## hexagonal-diamond Ge (P63/mmc), +3% uniaxial strain along [11-20]
Tersoff (force field) results
volume: 23.1 Å³/atom
expt.: unstrained Ge (Fd-3m): volume = 22.64 Å³/atom (298 K, diffraction)

## Hf2NbN3 (P-3m1)
SevenNet-0 (machine-learned potential) results
E_form: -1.54 eV per atom

## ilmenite-type MgGeO3 (R-3)
DFT-PBE results
volume: 10.1 Å³/atom
expt.: volume = 9.67 Å³/atom (diffraction)

## Tb2BiO2 (I4/mmm)
DFT-PBE results
volume: 21.0 Å³/atom

## CoAl (P-6m2)
DFT-PBE results
theoretical density: 5.813 g/cm^3
nearest-neighbor distance averaged over all atoms: 2.466 angstrom
a-axis length: 2.735 angstrom
unit cell dimension c: 3.789 angstrom
⟨dNN⟩ (Al site, 12-fold coordination): 2.601 angstrom
expt.: Co0.4989Al0.4989 (alloy, B2, Pm-3m): density = 6000 kg/m³ (polycrystal)

## hexagonal Nb4P2O (P-6m2), under 2 GPa
PET-MAD-S 1.6 (machine-learned potential) results
volume: 15.6 Å³/atom

## cubic ThPdSn (F-43m), cell parameters taken from ThNiSn
DFT-r2SCAN results
remark: without LO-TO splitting
ω_max(Γ): 163 1/cm

## SrMgHfTiO6 (F-43m)
AM05 results
E_form: -2.99 eV per atom

## tetragonal AgCuAl2Se4 (I-4)
MACE-MPA-0+D3(BJ) (machine-learned potential) results
E_form: -0.58 eV per atom

## cubic NiAl (P213)
DFT-PBE results
E_form: -0.63 eV per atom
expt.: NiAl (Pm-3m): formation enthalpy = -118.4 kJ/mol

## NbMo2ReS8 (P3m1), -3% biaxial strain in the (0001) plane
r2SCAN+rVV10 results
magnetic moment per atom: 0.04 μ_B/atom

## trigonal ordered WS1.5Se0.5 (P3m1), under 3 GPa
PBEsol0 results
theoretical energy band gap: 1.75 eV